Calculated properties

When SrAg2Te2 (P-3m1) is calculated with DFT (PBEsol) (remark: doubtful), the ε∞ (isotropic average) is 9.876 and the orientationally averaged refractive index in the long-wavelength limit is 3.143. When Ba2WO5 (Pnma) (uniaxially strained by +2% along [001]) is calculated with hybrid DFT (HSE06), the calculated VBM–CBM gap is 4.3 eV. In experiments on unstrained Ba2WO5 (Pnma), the band gap is 3.9 eV (powder, UV-vis diffuse reflectance). When TaPt2 (Cmcm) (uniaxial [100] strain of +1.5%, laterally clamped) is calculated with DFT (r2SCAN), the lowest ω_opt(Γ) (< 0 if imaginary) is 47.19 1/cm. We ran hybrid DFT (HSE06) on ZrFe4Pd (F-43m) and found that its average DOS within approximately ±0.2 eV of the Fermi level is 0.474 states/eV per atom, its spin polarization P close to the Fermi level is -26.54 % and its maximum spin magnetic moment on a single atom is 3.023 μ_B. We ran hybrid DFT (HSE06) on Hf2CN4 (P-3m1) and found that its calculated VBM–CBM gap is 3.5 eV. When Nb2Mo (I4/mmm) is calculated with DFT (r2SCAN), the resistivity–mean free path product in the basal plane is 5.657 10⁻¹⁶ Ω m² and the ρ0 × λ (∥ c) is 8.249 10⁻¹⁶ Ω m². We ran hybrid DFT (HSE06) on Cr3Ge (Pm-3n) (biaxial ε∥ = -1%, (001) plane) and found that its V/N is 11 Å3/atom. We ran AM05 on TiV2Ru (F-43m) (under 9 GPa) and found that its V/N is 13 Å3/atom. When RuSbAs (Pmn21) is calculated with DFT (PBEsol) (remark: doubtful: the gap is so narrow that the bands may be inverted), the hole effective mass mh* harmonically averaged over directions is 0.506 m0. When zincblende zinc telluride (under 6 GPa) is calculated with DFT (PBEsol), the directionally averaged lattice thermal conductivity κL at 300 K is 16.52 W/(m K) and the directionally averaged lattice thermal conductivity at 300 K without isotope scattering is 17.65 W/(m K). Experimentally, ZnTe (F-43m) at ambient pressure has a thermal conductivity of 0.18 W/(cm K) (300 K, lattice part). We ran SCAN on beta1-Cu3Al and found that its V/N is 12 Å3/atom. We ran PET-MAD-S 1.6+D3(BJ) (machine-learned potential) on FrKI2 (R-3m) and found that its lowest ω_opt(Γ) (< 0 if imaginary) is 35.10 1/cm.